Computed values

BLYP run on GaPbIO6 (P312), (11-20) surface, 5.2 Å film finished: ionization energy = 6.03 eV
HSEsol run on Ca1 Cl6 Sb1 Tl1 (P312), (11-20) slab, 7.0-Å-thick slab finished: ionization energy = 7.46 eV
hybrid DFT (HSE06) run on Cd1 Cl6 K1 Sb1 (P312), (11-20) slab, 3.4-Å-thick slab finished: ionization energy = 7.21 eV
DFT-LDA run on Bi1 Sb2 Sc1 Se6 (Cm), two-dimensional structure, layer number N = 1 (remark: doubtful) finished: ionization energy = 5.53 eV
r2SCAN+D3(BJ) run on Mg2NiBr6 (C2/m), sheet, 1 layer finished: ionization energy = 7.03 eV
r2SCAN+D4 run on LiInSi2O6 pyroxene, (001) slab, 5.1-Å-thick slab finished: ionization energy = 6.23 eV
hybrid DFT (HSE06) run on CsPbBr3 (Cmcm), (100) surface, 6.7 Å film finished: ionization energy = 5.00 eV; vs lab value: CsPbBr3 (orthorhombic perovskite, Pnma): ionisation energy = 6.53 eV (film, UPS with fitted band onset)
DFT (r2SCAN) run on Al1 In4 P2 Sb3 (Imm2), (010) slab, 6.6-Å-thick slab finished: ionization energy = 4.68 eV
HISS run on Pb3SnSe4 (P4/mmm), (110) surface, 6.1 Å film finished: ionization energy = 4.78 eV
hybrid DFT (HSE06) run on InGa3Se3S, neutral Se vacancy (next to 1 Ga and 2 In) in a sheet, 32-atom cell (remark: doubtful) finished: ionization energy = 5.95 eV
HSE06+D3 run on Bi1 Sb1 Sc2 Te6 (Cm), two-dimensional structure, layer count 2 (remark: doubtful) finished: ionization energy = 5.47 eV
HISS run on I4 In1 Li1 O12, two-dimensional structure finished: ionization energy = 8.37 eV
DFT (PBEsol) run on Rb-Li-Ac-Bi compound RbLi2AcBi2 (P-3m1), (11-20) slab, 4.9-Å-thick slab finished: ionization energy = 3.24 eV
hybrid DFT (HSE06) run on Bi1 Sb1 Se1 Te2 (R3m), two-dimensional structure, layer number N = 1 (remark: doubtful) finished: ionization energy = 5.91 eV
DFT (PBEsol) run on Sc2Te3 (C2/c), (010) surface, 6.1 Å film finished: ionization energy = 4.72 eV
hybrid DFT (HSE06) run on α-UO3 (P-3m1), (10-10) slab, 19.5-Å-thick slab finished: ionization energy = 8.33 eV
hybrid DFT (HSE06) run on Ag2 Ga1 In1 Se2 Te2 (C2), (100) slab, 9.3-Å-thick slab (remark: doubtful: the cells may differ in a second way, such as a distortion that only some of them made, so their differences needn't come from the stated change) finished: ionization energy = 5.84 eV
DFT (PBEsol) run on indium bismuth telluride (InBiTe2) (R-3m), (11-20) slab, 9.0-Å-thick slab finished: ionization energy = 4.18 eV
hybrid DFT (HSE06) run on Ta2MoSi2 (P4/mbm), (100) surface, 6.5 Å film finished: ionization energy = 4.68 eV
DFT (PBEsol) run on Ge1 Te4 Zn2 (I-42m), (101) slab, 10.6-Å-thick slab finished: ionization energy = 5.13 eV
hybrid DFT (HSE06) run on InGaAl2O6 (C2/c), (001) surface, 10.4 Å film finished: ionization energy = 7.94 eV
DFT (r2SCAN) run on S3 Se1 Sn1 Ti1 (Imm2), (110) slab, 15.1-Å-thick slab finished: ionization energy = 6.25 eV
DFT (r2SCAN) run on In2Ga3N3As2 (Cm), (010) surface, 7.2 Å film finished: ionization energy = 5.27 eV
HISS run on scandium chromium fluoride (Sc2CrF8) (C2/m), (110) slab, 5.1-Å-thick slab finished: ionization energy = 8.42 eV
DFT (PBEsol) run on magnesium manganese fluoride (MgMnF4) (C2/c), (001) slab, 3.6-Å-thick slab finished: ionization energy = 5.80 eV
DFT-LDA run on barium tantalum oxide (Ba2Ta2O7) (C2/m), (110) slab, 12.4-Å-thick slab finished: ionization energy = 6.35 eV
DFT-LDA run on At3 Sb1 (R-3), two-dimensional structure, layer count 3 finished: ionization energy = 5.66 eV
DFT (r2SCAN) run on As1 Bi1 La2 (R-3m), (11-20) slab, 8.9-Å-thick slab finished: ionization energy = 3.61 eV
DFT (PBEsol) run on mercury thallium chloride (HgTlCl), (100) surface slab, roughly 9 angstroms thick, using the ordered phase's crystallographic axes, outermost chlorine atoms replaced by iodine finished: ionization energy = 5.12 eV
DFT (r2SCAN) run on cadmium zinc oxide (CdZn3O4) (I-42m), (100) slab, 4.7-Å-thick slab finished: ionization energy = 6.20 eV
DFT (PBEsol) run on In1 Po1 Rb1 (Cmcm), (001) slab, 5.5-Å-thick slab finished: ionization energy = 3.49 eV
DFT (PBEsol) run on CrAsTe (Pca21), (100) surface, 6.3 Å film finished: ionization energy = 4.85 eV